Calculated properties

According to PBE, the (010) surface of Ti2HfCN2 (Immm) (8.9 Å film) has a work function of 2.98 eV.
At the WC level, a (100) slab of As2CaPd2 (approximately 9 Å thick, indexed in the ordered unit cell, with Si on the outermost As sites) shows a work function of 3.87 eV.
At the BLYP level, AgMg(11-20) (No. 166) (film thickness 8.9 Å) shows a work function of 2.70 eV.
At the PBEsol level, the (101) surface of AgO (P42/mmc) (11.1 Å film) shows a work function of 5.53 eV.
According to PBEsol, N3NbZr2(10-10) (No. 164) (film thickness 5.5 Å) has a work function of 3.79 eV.
At the PBE level, a (110) slab of SZr (roughly 8 Å in thickness, outermost S sites occupied by O) shows a work function of 2.74 eV.
According to PBE, a (101) slab of FeMn (~8 Å slab cut parallel to {111} of the cubic parent structure, with Pd occupying the outermost Mn sites) (remark: doubtful: the cells may be in different spin or electronic states, so their differences needn't come from the stated change) has a work function of 4.97 eV.
At the PBE level, NbSiTa(11-20) (No. 156) (film thickness 6.7 Å) shows a work function of 3.94 eV.
According to PBE, CoFe2Mn(110) (No. 123) (film thickness 7.8 Å) has a work function of 4.77 eV.
At the PBE level, CuNb(10-10) (No. 194) (film thickness 3.4 Å) shows a work function of 2.60 eV.
According to r2SCAN, the (10-10) surface of V2AlC MAX phase (P63/mmc) (5.0 Å film) has a work function of 4.32 eV.
At the r2SCAN level, a (110) slab of Au2La (≈8-Å-thick layer) shows a work function of 3.34 eV.
According to r2SCAN, a (10-10) slab of N3Nb2Ta (film thickness ca. 7 Å, Miller–Bravais indices {11-20} in the hexagonal parent, C substitution at the outermost N positions) has a work function of 4.22 eV.
Measurements on the (0001) surface of Re (P63/mmc) find a work function of 5.59 eV (single crystal, (0001) face). According to r2SCAN, hcp Re(0001) (No. 194) (film thickness 11.1 Å) has a work function of 4.99 eV.
At the r2SCAN level, N2VW(100) (No. 44) (film thickness 7.1 Å) shows a work function of 4.65 eV.
According to r2SCAN, CoFe2Pt(010) (No. 71) (film thickness 4.3 Å) has a work function of 4.99 eV.
According to PBEsol, a (100) film of NiGe (about 8 Å thick) has a work function of 4.71 eV.
At the PBE level, the (10-10) surface of HfZr2N3 (P-3m1) (8.4 Å film) shows a work function of 3.76 eV.
At the optB88-vdW level, L11 CuNi(10-10) (film thickness 4.3 Å) shows a work function of 4.95 eV.
According to LDA, a sheet of TiSeTe (P3m1) (3 layers) (remark: doubtful) has a work function of 5.07 eV.
At the PBE level, an I(Se) center in a sheet of PtSe2 (substituted fraction x = 1/24) (remark: doubtful) shows a work function of 4.45 eV.
At the PBEsol level, BeCoGeNi(110) (No. 216) (film thickness 3.9 Å) shows a work function of 4.80 eV.
Measurements on CoSi (P213) find a work function of 4.87 eV (polycrystal). According to LDA, B20 CoSi(001) (No. 198) (film thickness 6.6 Å) has a work function of 4.73 eV.
According to PBE, MoTi(010) (No. 65) (film thickness 14.0 Å) has a work function of 4.61 eV.
At the LDA level, a Ge(Al) center in a sheet of AlS (substituted fraction x = 1/18) shows a work function of 4.19 eV.
According to PBE, CaF2-type Al2Pt(111) (film thickness 10.2 Å) has a work function of 4.27 eV.
According to PBE, IrSi2Ti(110) (No. 26) (film thickness 8.9 Å) has a work function of 4.87 eV.
At the PBE level, Fe2LaSi2(100) (No. 139) (film thickness 8.1 Å) (remark: doubtful) shows a work function of 4.11 eV.
At the PBE level, MoW2(110) (No. 67) (film thickness 5.1 Å) shows a work function of 4.26 eV.
At the PBE level, the (100) surface of FeB-type HfSi (Pnma) (6.9 Å film) shows a work function of 2.90 eV.
When Te2Ti (1T-CdI2 type, P-3m1) is measured, the work function is 5.5 eV ((001) face, very-low-energy electron diffraction). At the LDA level, an ultrathin sheet of CdI2-type Te2Ti (3 layers thick) shows a work function of 5.05 eV.
At the r2SCAN level, IrNiSi2Ti2(100) (No. 31) (film thickness 7.4 Å) shows a work function of 4.55 eV.